Ba2SrSn2O7 (I4/mmm) was studied in MS-PBEl (remark: doubtful: it includes the strain energy of another functional's geometry), where its heat of formation equals -2.3 eV per atom.
Within DFT-r2SCAN, Sr4GeSeCl2 (P2/m) is found to have a heat of formation of -1.8 eV per atom.
trigonal PdIr2Si2 (P-3m1, no. 164) was studied in DFT-r2SCAN, where its heat of formation equals -0.6 eV per atom.
Within r2SCAN+D3(BJ), monoclinic BiSb5S2Te7 (Cm, no. 8) is found to have a heat of formation of -0.2 eV per atom.
orthorhombic TaNbW6 (Amm2, no. 38) was studied in PET-OMAD-S (machine-learned potential), where its heat of formation equals -0.1 eV per atom.
1T-SiTe2 was studied in DFT (LDA), where its heat of formation equals 0.0 eV per atom.
Within vdW-DF3-opt2, tetragonal CaZn (P4/mmm, no. 123) (remark: doubtful: it includes the strain energy of another functional's geometry) is found to have a heat of formation of -0.3 eV per atom.
orthorhombic BaAl2B2O7 (Cmcm, no. 63) was studied in SevenNet-l3i5 (machine-learned potential), where its heat of formation equals -2.8 eV per atom.
Within DFT-HSE06, Co2Pt7 (Fmmm) is found to have a heat of formation of -0.3 eV per atom.
Within SevenNet-0 (machine-learned potential), monoclinic La2Ti2O7 (P2_1, no. 4) is found to have a heat of formation of -3.4 eV per atom.
Within optB88-vdW, NbRh (Pmma) (remark: doubtful: it includes the strain energy of another functional's geometry) is found to have a heat of formation of -0.4 eV per atom.
monoclinic Mg4Pd6SnPb (C2/m, no. 12) was studied in DFT-HSE06, where its heat of formation equals -0.8 eV per atom.
Within DFT-HSE06, tetragonal BaZnSb2 (I4/mmm, no. 139) (remark: doubtful: it includes the strain energy of another functional's geometry) is found to have a heat of formation of -0.7 eV per atom.
trigonal Ru3Pt2Ni (P3m1, no. 156) was studied in SevenNet-l3i5 (machine-learned potential), where its heat of formation equals 0.1 eV per atom.
Within DFT-PBEsol, rhombohedral Na4CuP2 (R-3m, no. 166) is found to have a heat of formation of -0.2 eV per atom.
Experimentally, BaSi2 (Pnma) has a formation enthalpy of -140 kJ/mol, or -0.484 eV/atom (powder, Knudsen effusion vapour pressures). cubic BaSi2 was studied in PET-OMat-S (machine-learned potential), where its heat of formation equals -0.3 eV per atom.
trigonal In3As2Sb (P-3m1, no. 164) was studied in PET-OMat-S (machine-learned potential), where its heat of formation equals 0.0 eV per atom.
Within DFT-PBEsol, tetragonal SrAl2ZrO6 (P4/mmm, no. 123) is found to have a heat of formation of -3.0 eV per atom.
Within SevenNet-0 (machine-learned potential), V2CuGe (Ama2) is found to have a heat of formation of -0.1 eV per atom.
Within r2SCAN+rVV10, tetragonal MgZrCuRh (P-42m, no. 111) is found to have a heat of formation of -0.4 eV per atom.
Within DFT (LDA), trigonal ZrW2Se4Te2 (P3m1, no. 156) (remark: doubtful: it includes the strain energy of another functional's geometry) is found to have a heat of formation of -0.6 eV per atom.
hexagonal Ta6Sn2As (P-62m, no. 189) was studied in DFT-r2SCAN, where its heat of formation equals -0.1 eV per atom.
Within vdW-DF2, monoclinic Ru2MoAl7Co (Cm, no. 8) is found to have a heat of formation of -0.4 eV per atom.
rhombohedral Al4V3C6 (R-3m, no. 166) was studied in OFR2 (remark: doubtful: it includes the strain energy of another functional's geometry), where its heat of formation equals -0.2 eV per atom.
Within PET-OMat-S (machine-learned potential), orthorhombic Cd3Be2Se5 (Imm2, no. 44) is found to have a heat of formation of -0.6 eV per atom.
Within DFT-r2SCAN, orthorhombic CaSn2Se3 (Immm, no. 71) is found to have a heat of formation of -1.0 eV per atom.
Within SOGGA, Zr4Ti4CdAg3 (I4mm) is found to have a heat of formation of -0.1 eV per atom.
Within DFT (LDA), monoclinic Cd2Ge3O8 (C2/m, no. 12) is found to have a heat of formation of -1.9 eV per atom.
Zn4Sn2S3Se3 (Cm) was studied in BLYP (remark: doubtful: it includes the strain energy of another functional's geometry), where its heat of formation equals -0.6 eV per atom.
Within MS-B86bl, tetragonal Ag8Si (I4/mmm, no. 139) (remark: doubtful: it includes the strain energy of another functional's geometry) is found to have a heat of formation of 0.1 eV per atom.
Within PET-OMAD-S (machine-learned potential), Sc4AuAg2In (R-3m) is found to have a heat of formation of -0.5 eV per atom.
Within AM05, tetragonal AlGaSnBi2 (P4/nmm, no. 129) is found to have a heat of formation of 0.1 eV per atom.